Calculations on CuZr (Cm, #8) with PBE (remark: doubtful) yield a lattice constant c of 5.451 Å.

With PBEsol, we obtain for a sheet of SnGeTe2 (+1% biaxial strain in its plane) (remark: doubtful) an ionization potential of 4.1 eV.

With rev-vdW-DF2, we obtain for WMoSeTe3 (P3m1, #156) (+1% biaxial strain in the (0001) plane) (remark: doubtful) a hole mass (harmonic mean over directions) of 1.310 m_e.

With PBEsol, we obtain for C14 TiFe2 (+1% uniaxial strain along [11-20]) a density of states within about 0.4 eV of the Fermi level of 1.307 states/eV per atom, a spin polarisation near the Fermi level of -10.54 %, a largest spin moment on one atom of 0.946 μB, an energy relative to the unstrained cell of 0.795 meV/atom and a uniaxial stress, positive in tension of 2.293 GPa. When TiFe2 (P63/mmc) is measured, the ordered moment is 1.4 μB (for Fe, the largest, on the 6h site, at 4 K).

Calculations on Ta2WMo2 (I4mm) with WC yield a density of states within about 0.2 eV of the Fermi level of 0.498 states/eV per atom.

With LDA, we obtain for SnPtTe4 (P-3m1) a density of states within about 0.2 eV of the Fermi level of 0.481 states/eV per atom.

With MACE-MPA-0 (machine-learned potential), we obtain for TaW2 (Fmmm, #69) (+2.4% uniaxial strain along [001]) a volume of 17 Å³/atom.

With PET-OMat-S (machine-learned potential), we obtain for NbMo3N4 (P-6m2, #187) a lowest optical phonon at the zone centre (negative if imaginary) of 118.8 cm⁻¹.

With PBE, we obtain for In3Ga2AlP6 (Cm, #8) a hole mass (harmonic mean over directions) of 0.217 m_e.

Calculations on NbPtSe4 (P2/m, #10) with PBE+D3(BJ) yield a density of 7.824 g/cm³, a mean distance to the nearest neighbour of 2.554 Å, a lattice constant a of 5.660 Å, a lattice constant b of 3.626 Å, a lattice constant c of 6.245 Å and a β of the conventional cell of 90.78 °.

With PBE, we obtain for AlWN2 (Imm2, #44) a density of 10.15 g/cm³, a mean distance to the nearest neighbour of 2.136 Å, a lattice constant a of 2.812 Å, a lattice constant b of 5.569 Å, a lattice constant c of 4.988 Å and a mean distance from the Al site to its 6 nearest neighbours of 2.161 Å.

Calculations on B1 holmium arsenide (+3% biaxial strain in the (110) plane) with PBE (remark: not the ground state) yield a mean Fermi velocity of 0.309 10⁵ m/s and a largest spin moment on one atom of 3.718 μB.

With r²SCAN+rVV10, we obtain for orthorhombic ruthenium diboride (+0.8% biaxial strain in the (001) plane) a computed band gap of 0.0 eV. In experiments on unstrained RuB2 (Pmmn), the band gap is 0 eV (a metal, no gap).

Calculations on La2ScAlO6 (P4/mmm) (at 4.5 GPa) with LDA yield a computed band gap of 2.8 eV.

With PBEsol, we obtain for Sc2BiFeO6 (Cm, #8) (-1% biaxial strain in the (001) plane) a volume of 17 Å³/atom.

With WC, we obtain for BN (Fm-3m) a volume of 5 Å³/atom. When BN (F-43m) is measured, the volume is 5.91 Å³/atom (diffraction).